Simulation summary

Crystal	Space group	System	Method	Remark	Result	experiment
FrAgSnF6	P312	-	hybrid DFT (HSE06)	-	unit cell dimension a 6.168 angstrom; density 4.498 g/cc; mean nearest-neighbour distance 2.162 angstrom; mean F NN distance 1.976 angstrom	-
Ga5Ir6Fe	C2/m, monoclinic	Pd-on-Ir substitution (Pd(Ir)) (next to 1 Fe and 7 Ga), 1 out of 12	DFT (r2SCAN)	-	unit cell dimension a 7.677 angstrom; b 12.43 angstrom; c-axis length 4.134 angstrom; mean distance between the dopant and its 8 nearest neighbours 2.652 angstrom; relative change in mean atomic volume 0.610 %	-
ordered Li2S0.5Se0.5	P4/mmm, tetragonal	P-on-S substitution (P(S)), 1 out of 4	DFT (r2SCAN)	-	unit cell dimension a 4.167 angstrom; c-axis length 5.802 angstrom; mean distance between the dopant and its 8 nearest neighbours 2.556 angstrom; relative change in mean atomic volume 1.962 %	-
Al2Mo3Ti3	R32, rhombohedral	-	DFT (r2SCAN)	-	unit cell dimension a 7.102 angstrom; c-axis length 8.625 angstrom	-
ZrI3	P63/mcm, hexagonal	Te-on-I substitution (Te(I)), with 5.56% tellurium	r2SCAN+D3(BJ)	-	unit cell dimension a 7.343 angstrom; c-axis length 6.590 angstrom; mean distance between the dopant and its 2 nearest neighbours 2.780 angstrom; relative change in mean atomic volume 0.547 %	-
Bi2Ca4O	I4/mmm, tetragonal	S-on-O substitution (S(O)), 1 out of 5	DFT (r2SCAN)	-	unit cell dimension a 4.808 angstrom; c-axis length 16.62 angstrom; mean distance between the dopant and its 4 nearest neighbours 2.621 angstrom; relative change in mean atomic volume 3.751 %	-
tetradymite-type Bi2Se2Te	-	Ge-on-Se substitution (Ge(Se)), 1 out of 14	r2SCAN+D3(BJ)	-	unit cell dimension a 4.236 angstrom; c-axis length 29.48 angstrom; mean distance between the dopant and its 3 nearest neighbours 2.870 angstrom; relative change in mean atomic volume -1.593 %	-
VIr3	Pm-3m	W substituting for Ir, 1 in 24	DFT (r2SCAN)	-	unit cell dimension a 3.816 angstrom; mean distance between the dopant and its 12 nearest neighbours 2.707 angstrom; relative change in mean atomic volume 0.478 %	-
Ni3CoFe	I4mm, tetragonal	-	DFT (r2SCAN)	-	unit cell dimension a 2.465 angstrom; c-axis length 17.82 angstrom; density 8.920 g/cc; mean nearest-neighbour distance 2.459 angstrom; minimum nearest-neighbour distance 2.451 angstrom	-
Pt3S2Se2Te2	Cm, monoclinic	-	DFT-PBEsol	-	unit cell dimension a 19.68 angstrom; b 3.780 angstrom; c-axis length 4.979 angstrom; density 9.528 g/cc; mean nearest-neighbour distance 2.487 angstrom; lattice angle β of the conventional cell 91.37 deg	-
RuCoNiAl	I-4m2	-	DFT-PBEsol	-	unit cell dimension a 3.612 angstrom; c-axis length 7.318 angstrom; density 8.544 g/cc; mean nearest-neighbour distance 2.554 angstrom; minimum nearest-neighbour distance 2.554 angstrom	-
LiNbO2	P63/mmc	Zn substituting for Li, 1 in 8	DFT (r2SCAN)	-	unit cell dimension a 2.904 angstrom; c-axis length 10.61 angstrom; mean distance between the dopant and its 6 nearest neighbours 2.121 angstrom; relative change in mean atomic volume 1.653 %	-
InPdPtZr	F-43m, cubic	-	DFT (r2SCAN)	-	unit cell dimension a 6.593 angstrom	-
Ir4Ru5	I4/mmm, tetragonal	-	DFT (r2SCAN)	-	unit cell dimension a 8.081 angstrom; c-axis length 3.809 angstrom; density 17.01 g/cc; mean nearest-neighbour distance 2.671 angstrom; minimum nearest-neighbour distance 2.665 angstrom	-
D019 AlTi3	-	Na-on-Ti substitution (Na(Ti)), 1 out of 18	DFT (r2SCAN)	-	unit cell dimension a 5.779 angstrom; c-axis length 4.675 angstrom; mean distance between the dopant and its 12 nearest neighbours 2.937 angstrom; relative change in mean atomic volume 2.060 %	-
AgAuPd2Sc4	R-3m, rhombohedral	-	DFT (r2SCAN)	-	unit cell dimension a 4.735 angstrom; c-axis length 23.25 angstrom	-
Ga2Pt9Cr	P4/mmm, tetragonal	-	DFT (r2SCAN)	-	unit cell dimension a 3.911 angstrom; c-axis length 11.68 angstrom	-
GaPt3O8	R-3m, rhombohedral	-	r2SCAN+D3(BJ)	-	unit cell dimension a 6.151 angstrom; c-axis length 12.84 angstrom	-
Al2VHf3C2	P3m1, trigonal	-	DFT-PBEsol	-	unit cell dimension a 3.162 angstrom; c-axis length 13.96 angstrom	-
La2MgN2	I4/mmm, tetragonal	Cd-on-Mg substitution (Cd(Mg)), 1 out of 5	DFT (r2SCAN)	-	unit cell dimension a 3.749 angstrom; c-axis length 13.90 angstrom; mean distance between the dopant and its 2 nearest neighbours 2.502 angstrom; relative change in mean atomic volume 0.169 %	-
SnCoY	Pnma, orthorhombic	Pt-on-Co substitution (Pt(Co)), 1 out of 8	DFT (r2SCAN)	-	unit cell dimension a 7.347 angstrom; b 4.584 angstrom; c-axis length 7.587 angstrom; mean distance between the dopant and its 10 nearest neighbours 3.025 angstrom; relative change in mean atomic volume 5.985 %	-
Ta3V7Ge6	P-62m	C substituting for Ge (next to 2 Ge, 2 Ta and 7 V), 1 in 12	DFT (r2SCAN)	-	unit cell dimension a 7.330 angstrom; c-axis length 4.931 angstrom; mean distance between the dopant and its 11 nearest neighbours 2.538 angstrom; relative change in mean atomic volume -2.143 %	-
Ag2AlAsS4	P1	P substituting for As, 1 in 4	DFT-PBEsol	doubtful: the cells may differ in a second way, such as a distortion that only some of them made, so their differences needn't come from the stated change	unit cell dimension a 4.923 angstrom; b 6.127 angstrom; c-axis length 6.385 angstrom; mean distance between the dopant and its 4 nearest neighbours 2.366 angstrom; relative change in mean atomic volume -0.136 %	-
ordered Sn0.3125Ge0.6875	Cm, monoclinic	Bi-on-Sn substitution (Bi(Sn)) (site 1 of 5), 1 out of 15	DFT (r2SCAN)	-	unit cell dimension a 7.308 angstrom; b 4.227 angstrom; c-axis length 27.94 angstrom; mean distance between the dopant and its 4 nearest neighbours 2.869 angstrom; relative change in mean atomic volume 0.902 %	-
1T-TaS2	-	Y-on-Ta substitution (Y(Ta)), 1 out of 9	r2SCAN+rVV10	-	unit cell dimension a 3.440 angstrom; c-axis length 5.929 angstrom; mean distance between the dopant and its 6 nearest neighbours 2.639 angstrom; relative change in mean atomic volume 4.085 %	-
BaSi4O9	P-6c2	Rh substituting for Si (4-fold site), 1 in 8	hybrid DFT (HSE06)	-	unit cell dimension a 6.480 angstrom; c-axis length 9.445 angstrom; mean distance between the dopant and its 4 nearest neighbours 1.905 angstrom; relative change in mean atomic volume 2.057 %	-
Cu2BiInSe4	I-42m	-	DFT (r2SCAN)	-	unit cell dimension a 5.996 angstrom; c-axis length 11.66 angstrom	-
MnLiKCl6	P312, trigonal	-	hybrid DFT (HSE06)	-	unit cell dimension a 6.360 angstrom; c-axis length 6.910 angstrom; density 2.152 g/cc; mean nearest-neighbour distance 2.409 angstrom; minimum nearest-neighbour distance 2.279 angstrom	-
Sn4GaMg3	Pmmm, orthorhombic	Zn-on-Ga substitution (Zn(Ga)), 1 out of 4	DFT (r2SCAN)	doubtful: the k-mesh, or the interpolation on it, may be too coarse	unit cell dimension a 4.297 angstrom; b 4.401 angstrom; c-axis length 9.812 angstrom; mean distance between the dopant and its 12 nearest neighbours 3.172 angstrom	-
β-As2Te3	R-3m	Si substituting for As, 1 in 14	r2SCAN+D3(BJ)	-	unit cell dimension a 4.028 angstrom; c-axis length 29.82 angstrom; mean distance between the dopant and its 6 nearest neighbours 2.808 angstrom; relative change in mean atomic volume -0.659 %	-
orthorhombic perovskite UNaO3	-	-	DFT-PBEsol	-	unit cell dimension a 5.892 angstrom; b 8.257 angstrom; c-axis length 5.755 angstrom	a = 5.905, b = 8.278, c = 5.774 Å (powder, diffraction, on the paper's own axes)
B1 YTe	-	-	DFT (r2SCAN)	-	unit cell dimension a 6.166 angstrom; density 6.134 g/cc; mean nearest-neighbour distance 3.083 angstrom; mean Te–neighbor distance (6 nearest neighbors) 3.083 angstrom	a = 6.103 Å (powder X-ray diffraction)